Simulation summary

| crystal | space group | case | method | remark | result | experiment |
|---|---|---|---|---|---|---|
| KAuI2 | C2/m | - | DFT (r2SCAN) | - | highest zone-center phonon frequency of the computed cell 201.1 cm-1 | - |
| 3R-MoSe2 | R3m, no. 160 | -2.4% uniaxial strain along [0001], other dimensions held | optB88-vdW | - | calculated bandgap 0.8 eV | MoSe2 (3-layer polytype, R3m): optical gap = 1.4 eV (nanostructure, 2 layers, 4 K, photoluminescence) |
| BaSrZn2Si2 | P-3m1, no. 164 | - | DFT (PBEsol) | - | DOS near EF (about ±0.2 eV) 0.289 states/eV per atom; modulus of rigidity (Hill average) 36.98 GPa; VRH Young's modulus 89.87 GPa; elastic stiffness coefficient c11 116.6 GPa; elastic stiffness coefficient c12 24.75 GPa; elastic stiffness coefficient c13 31.36 GPa | - |
| Si4CGe3 | Amm2 | - | DFT (LDA) | - | mean atomic volume 18 Å^3/atom | - |
| Be2CdZn3Te6 | P3m1 | +1.5% shear strain between [1-100] and [11-20] | DFT (r2SCAN) | - | average nearest-neighbor distance 2.569 Å; shortest Zn nearest-neighbour distance 2.624 Å; largest Zn–ligand distance in the first coordination shell 2.639 Å | - |
| RbAlSi | P-6m2, no. 187 | - | GAM | - | reciprocal of the direction-averaged inverse hole effective mass 0.275 m0; modulus of rigidity (Hill average) 23.08 GPa; VRH Young's modulus 56.14 GPa; elastic stiffness coefficient c11 105.1 GPa; elastic stiffness coefficient c12 29.82 GPa | - |
| CaInN | P4/nmm, no. 129 | - | optB88-vdW | - | DOS near EF (about ±0.2 eV) 0.127 states/eV per atom | - |
| InGa3P4 | Pmm2 | - | DFT (r2SCAN) | without LO-TO splitting | highest phonon wavenumber at q = 0 (without LO–TO splitting) 383 cm-1 | - |
| AlSb | F-43m | - | DFT (r2SCAN) | - | a 6.177 Å; crystal density 4.191 g/cc; average nearest-neighbor distance 2.675 Å; avg. distance from Sb to its 4 NNs 2.675 Å | a = 6.14 Å (zincblende, 298 K), density = 4.26 g/cm³ (cubic, 298 K) |
| K2TiCl2I4 | C2/m | - | HLE16 | doubtful | average high-frequency dielectric constant 3.970; direction-averaged n(0) 1.992 | - |
| InGa2AlN2As2 | Pm, no. 6 | at 4 GPa | HISS | - | DOS near EF (about ±0.2 eV) 0.058 states/eV per atom | - |
| Ti2ZnAl | I4/mmm | - | HSE12 | - | lowest Γ-point phonon frequency excluding acoustic modes (imaginary reported as negative) 195.6 cm-1 | - |
| Y10ZnIn | I4/mmm | - | WC | - | DOS near EF (about ±0.4 eV) 1.438 states/eV per atom | - |
| Sn2Ge3S2Se3 | R3m, no. 160 | at 0.5 GPa | PET-MAD-S 1.6 (machine-learned potential) | - | lowest Γ-point phonon frequency excluding acoustic modes (imaginary reported as negative) 36.72 cm-1 | - |
| Ga4SnBi2Se | I-42m | - | DFT (LDA) | - | mean atomic volume 28 Å^3/atom | - |
| YSc3C2Te2 | P3m1 | - | SevenNet-0 (machine-learned potential) | - | bulk modulus B 90 GPa | - |
| A15 Ti3Ir | Pm-3n | +3.6% biaxial strain in the (001) plane | hybrid DFT (HSE06) | - | DOS near EF (about ±0.2 eV) 0.719 states/eV per atom; energy difference ΔE with respect to the unstrained lattice -1.825 meV atom⁻¹; mean biaxial stress (tension positive) 1.588 GPa | - |
| YInGaAlSb4 | Pm | - | DFT (r2SCAN) | doubtful | average high-frequency dielectric constant 12.11; direction-averaged n(0) 3.480 | - |
| Cs4Ag2PAs | Amm2, no. 38 | - | MS1 | doubtful | electron effective mass 0.50 m0 | - |
| RbK2InCl4 | P2/m | - | HISS | - | calculated smallest direct gap 4.694 eV | - |
| YSi2TaO8 | I-4m2, no. 119 | - | evGW0@PBEsol | - | calculated bandgap 5.8 eV | - |
| BaCaAuAg | F-43m, no. 216 | - | DFT (PBEsol) | - | lowest Γ-point phonon frequency excluding acoustic modes (imaginary reported as negative) 44.19 cm-1; electron-phonon mass enhancement parameter λ 0.550; electronic mean free path ℓ at 300 K 4.807 nm | - |
| LaRh2GeP | I4mm, no. 107 | - | WC | - | DOS near EF (about ±0.2 eV) 0.601 states/eV per atom | - |
| Cs3K2AuSb2 | R-3m, no. 166 | - | rVV10 | - | mean atomic volume 41 Å^3/atom | - |